According to PBE+U, orthorhombic Eu$_2$PtNi$_6$P$_4$ [Pmn2$_1$, #31] has a net magnetic moment of 1.1 μB per atom.
According to PW91+U, trigonal CdMnSSe [P3m1, #156] (FM ordering) has a net magnetic moment of 1.2 μB per atom.
At the r2SCAN level, orthorhombic RuAg [Cmmm, #65] (P = 9 GPa) shows a net magnetic moment of 0.6 μB per atom.
At the vdW-DF-C09 level, tetragonal Li$_2$CrF$_6$ [P4$_2$/mnm, #136] (+0.5% strain applied along the [001] axis) shows a net magnetic moment of 0.2 μB per atom.
At the r2SCAN level, orthorhombic manganous oxide (MnO) [Pmc2$_1$, #26] shows a net magnetic moment of 0.0 μB per atom.
When RuMnCoSi (alloy, Fm-3m) is measured, the saturation moment per atom is 0.98 μB (3 K, vibrating sample magnetometry). According to PBE, RuMnCoSi [F-43m] has a net magnetic moment of 1.0 μB per atom.
At the PBE level, orthorhombic LaMnPd [Imma, #74] (cell parameters taken from LaMnCo) shows a net magnetic moment of 0.9 μB per atom.
According to PBE, MnCrC2O6 [R-3] has a net magnetic moment of 0.1 μB per atom.
According to PBEsol, hexagonal CsTiBr$_3$ [P6$_3$/mmc, #194] (ε$_{biax}$ = +3% in the (0001) plane, all other strains zero) (remark: doubtful: the k-mesh, or the interpolation on it, may be too coarse) has a net magnetic moment of 0.3 μB per atom.
According to PBE, TiAlN2 [P3m1] has a net magnetic moment of 0.0 μB per atom.
At the r2SCAN level, trigonal Tl$_6$Ti$_2$VF$_{18}$ [P$\bar{3}$m1, #164] shows a net magnetic moment of 0.0 μB per atom.
At the PBE+D3(BJ) level, hexagonal CrVS$_4$ [P$\bar{6}$m2, #187] (+4.5% shear, axes [11$\bar{2}$0] and [0001]) shows a net magnetic moment of 0.1 μB per atom.
At the PBE level, orthorhombic CaFeOS [Pmmm, #47] shows a net magnetic moment of 0.8 μB per atom.
According to PBE, tetragonal LaFe$_9$Ga$_4$C [I4/mcm, #140] has a net magnetic moment of 1.1 μB per atom.
At the LDA level, MnFe2 [P-3m1] (+1.5% biaxial strain in the (0001) plane) shows a net magnetic moment of 1.6 μB per atom.
At the r2SCAN level, Ba2Sr2Mn3O10 [I4/mmm] shows a net magnetic moment of 0.6 μB per atom.
According to PW91, RhCoAl2 [C2/m] (remark: not the ground state) has a net magnetic moment of 0.3 μB per atom.
At the PBEsol level, cubic Cu$_2$SnO$_4$ [Fd$\bar{3}$m, #227] shows a net magnetic moment of 0.3 μB per atom.
At the PBEsol level, cubic Cr$_4$AlS$_8$ [F$\bar{4}$3m, #216] shows a net magnetic moment of 0.1 μB per atom.
According to PBE+U, monoclinic Ag$_4$MnSeO$_6$ [C2/c, #15] has a net magnetic moment of 0.0 μB per atom.
At the PBE level, cubic La$_2$RuMnO$_6$ [Fm$\bar{3}$m, #225] shows a net magnetic moment of 0.4 μB per atom.
At the PBE level, tetragonal Pt$_2$Co$_3$Ni$_3$ [P4mm, #99] shows a net magnetic moment of 1.0 μB per atom.
According to PBEsol, trigonal Co$_2$OTe [P3m1, #156] has a net magnetic moment of 0.7 μB per atom.
At the r2SCAN level, LaCrO3 [Pm-3m] (on the lattice of LaVO3) shows a net magnetic moment of 0.6 μB per atom.